Simulation summary

Task: estimate the GGA-PBEsol result for the (112̄0) facet of rhombohedral LiGdSe₂ [R3̄m] (4.1 Å thick film).
Answer: net moment 1.8 μB/atom

Q: What does r²SCAN give for monoclinic W₃MoTeSe₇ [Pm] (remark: doubtful: it includes the strain energy of another functional's geometry)?
A: The energy of mixing from W3MoTe8 and W3MoSe8 in the Pm structure is -4.999 meV/atom.

Q: What does optB88-vdW give for a two-dimensional crystal of 2H-tungsten telluride (4-layer)?
A: The electron affinity is 4.0 eV.

Q: What does HSE06@PBE give for orthorhombic SnSiO₄ [Cmmm]?
A: The theoretical smallest direct gap is 4.039 eV.

Task: estimate the HSE result for a two-dimensional crystal of orthorhombic boron nitride [Fmm2] (1-layer).
Answer: theoretical smallest direct gap 6.122 eV
When BN (hexagonal (h-BN), P63/mmc) is measured, the smallest direct gap is 6.4 eV (film, 300 K, photocurrent spectroscopy).

Q: What does PET-OMat-S (machine-learned potential) give for orthorhombic Co₄NiPt₂Cu₅ [Pmm2]?
A: The bulk modulus is 173 GPa.

Q: What does r2SCAN+D3(BJ) give for neutral interstitial hydrogen (Hᵢ) in trigonal HfTiSe₄ [P3̄m1] (24-atom supercell, elemental reference states)?
A: The defect formation energy is 0.6 eV.

Task: estimate the GGA-PBEsol result for rhombohedral AlInO₃ [R3c].
Answer: energy of formation -2.4 eV/atom

Q: What does GGA-PBEsol give for the (001) facet of cubic FeRu [Fd3̄m] (7.3 Å thick film) (remark: not the ground state)?
A: The mean distance to the nearest neighbour is 2.447 Å, the distance between the film's outermost nuclei is 5.360 Å and the shortest distance between two atoms is 2.347 Å.

Q: What does PBEsol+D3(BJ) give for the (11-20) surface of MgHgS2 [R3m] (4.1 Å film)?
A: The electron affinity is 3.5 eV.

Task: estimate the GGA-PBE result for hexagonal Mn₃Co₃AsP₂ [P6̄2m].
Answer: density of states within about 0.4 eV of the Fermi level 0.605 states/eV per atom, spin polarisation near the Fermi level -32.50 % and largest spin moment on one atom 2.843 μB

Task: estimate the PET-OMAD-S+D3(BJ) (machine-learned potential) result for WMoS2Te2 [Cm].
Answer: bulk modulus 89 GPa

Q: What does LDA give for PtSnMoSe6 [R3] (remark: doubtful: it includes the strain energy of another functional's geometry)?
A: The energy of formation is -0.3 eV/atom.

Task: estimate the GGA-PBE result for the (110) facet of tetragonal RhNiAl₂ [P4/mmm] (4.2 Å thick film).
Answer: mean distance to the nearest neighbour 2.502 Å, distance between the film's outermost nuclei 2.167 Å and shortest distance between two atoms 2.481 Å

Task: estimate the WC result for trigonal Ti₃Nb₃Al₂C₄ [P3m1].
Answer: density of states within about 0.4 eV of the Fermi level 0.325 states/eV per atom

Q: What does PET-OMat-S (machine-learned potential) give for neutral titanium on the phosphorus site (TiP) in cubic TiAgZn₃P₄ [P4̄3m] (36-atom supercell, elemental reference states)?
A: The defect formation energy is -2.5 eV.

Q: What does HSE06@PBE give for the (010) facet of orthorhombic cesium lead tribromide [Pnma] (4.7 Å thick film)?
A: The electron affinity is 2.4 eV.

Task: estimate the AM05 result for rhombohedral ZnCdSn₂O₆ [R3].
Answer: longitudinal speed of sound in a polycrystal 5.378 km/s, transverse speed of sound in a polycrystal 2.554 km/s and elastic Debye temperature 370.1 K

Q: What does r²SCAN give for the (101) facet of tetragonal Cr₂In [I4/mmm] (8.6 Å thick film) (remark: doubtful)?
A: The mean distance to the nearest neighbour is 2.357 Å, the distance between the film's outermost nuclei is 6.790 Å and the shortest distance between two atoms is 2.116 Å.

Task: estimate the HSE result for a sheet of Bi2Sb2SeTe5 [P2/m] (2 layers).
Answer: electron affinity 4.4 eV

Q: What does GGA-PBE give for a gallium atom occupying a hafnium lattice site (GaHf) in rhombohedral SnHfGe₂ [R3m] (1 out of 7)?
A: The lattice constant a is 4.298 Å, the lattice constant c is 21.77 Å, the mean distance from the doped site to its 4 nearest neighbours is 2.538 Å and the change in volume per atom is -1.619 %.

Task: estimate the GGA-PBEsol result for Te substituting for I in a sheet of ZrPI (11.1% Te) (remark: doubtful).
Answer: work function 6.2 eV

Task: estimate the GGA-PBEsol result for I substituting for Se (next to 1 Pt and 2 Sn) in Sn3PtS6Se2 [P1] (1 in 4).
Answer: theoretical widest gap near the Fermi level 0.810 eV and theoretical gap between filled and empty levels 0.000 eV

Task: estimate the GGA-PBE result for an antimony atom occupying a titanium lattice site (SbTi) in tetragonal BST50 [I4mm] (1 out of 6) (remark: doubtful).
Answer: lattice constant c 8.043 Å and change in volume per atom 0.447 %